First-principles data

DFT (LDA) predicts that CuGa₄AlTe₈ in P4̄2m, No. 111 has a volume of 28 Å3/atom.
optPBE-vdW predicts that PtPdSe₄ in P1̄, No. 2 has a volume of 21 Å3/atom.
r2SCAN-L gives LaCuAl₆ in P4/mmm, No. 123 a volume of 19 Å3/atom.
DFT-PBEsol gives YIn₂ScO₆ in P1, No. 1 a volume of 13 Å3/atom.
rVV10 predicts that tungsten ditelluride in P6̄m2, No. 187 has a volume of 29 Å3/atom.
DFT-r2SCAN gives Ti₄WIn₃ in P4/mmm, No. 123 a volume of 18 Å3/atom.
rVV10 gives ordered BeTe₀.₅S₀.₅ in P2/m, No. 10 a volume of 20 Å3/atom.
HSE06+D3 predicts that alpha-oxygen (at 3 GPa) has a volume of 14 Å3/atom.
rev-vdW-DF2 predicts that ScInSe₃ in P2₁/m, No. 11 has a volume of 28 Å3/atom.
Experiment gives PdSe2 (Pbca) at ambient pressure a volume of 21.20 Å³/atom (diffraction). DFT (LDA) predicts that 1T-palladium diselenide (at 4 GPa) has a volume of 18 Å3/atom.
HISS predicts that YNiB₂ in Amm2, No. 38 (at 2 GPa) has a volume of 13 Å3/atom.
DFT-r2SCAN gives LiNi₇ in Fm3̄m, No. 225 a volume of 10 Å3/atom.
HSE12s+SOC predicts that Ti4InSiN2 in P-6m2 has a volume of 13 Å3/atom.
MS0 gives LaTaNi2Ge2 in P-3m1 a volume of 17 Å3/atom.
r2SCAN+SOC predicts that ScPt₅Si in P4/mmm, No. 123 has a volume of 16 Å3/atom.
MACE-MPA-0 (machine-learned potential) predicts that AlPSe₄ in I4̄, No. 82 has a volume of 28 Å3/atom.
r2SCAN+D3(BJ) gives Nb₃MoS₈ in R3m, No. 160 (ε_biax = -3% in the (0001) plane) a volume of 18 Å3/atom.
DFT-r2SCAN gives Al₂PBi in I4̄2d, No. 122 (-1.5% [001] uniaxial strain) a volume of 25 Å3/atom.
DFT-HSE06 predicts that BaAg₂PtSi in I4mm, No. 107 has a volume of 22 Å3/atom.
Experiment gives Na3AuS2 (R-3c) a volume of 23.31 Å³/atom (diffraction). r2SCAN+D4 gives Na₃AuS₂ in R3̄c, No. 167 a volume of 23 Å3/atom.
DFT-PBEsol gives VIrAl₂ in P4/mmm, No. 123 a volume of 14 Å3/atom.
optB86b-vdW predicts that Ta₂CSn in R3̄m, No. 166 has a volume of 16 Å3/atom.
DFT-HSE06 predicts that InGa₄AsBi₄ in R3m, No. 160 has a volume of 31 Å3/atom.
rVV10 gives LiMn3S4F2 in P-3m1 (-2% uniaxial strain along [11-20]) a volume of 16 Å3/atom.
In the lab, BaAgP (P63/mmc) shows a volume of 25.76 Å³/atom (diffraction). DFT (LDA) predicts that BaAgP in P-6m2 has a volume of 25 Å3/atom.
r2SCAN+rVV10 gives LiTlHfF₆ in P312, No. 149 a volume of 17 Å3/atom.
DFT-r2SCAN predicts that Nb₄VCrC₂N₄ in Cm, No. 8 has a volume of 10 Å3/atom.
r2SCAN+D3(BJ)-ATM gives Li₃Cu in Fm3̄m, No. 225 a volume of 15 Å3/atom.
SevenNet-0 (machine-learned potential) predicts that RhNi2AgAl4 in P4/mmm has a volume of 14 Å3/atom.
DFT-HSE06 gives LaSiAl in P6₃/mmc, No. 194 a volume of 23 Å3/atom.
DFT-r2SCAN predicts that Zr2C in R-3m (remark: doubtful: two programs disagree under PBEsol) has a volume of 17 Å3/atom.
PET-MAD-S 1.6 (machine-learned potential) predicts that Mg2AgInSe4 in Cm has a volume of 27 Å3/atom.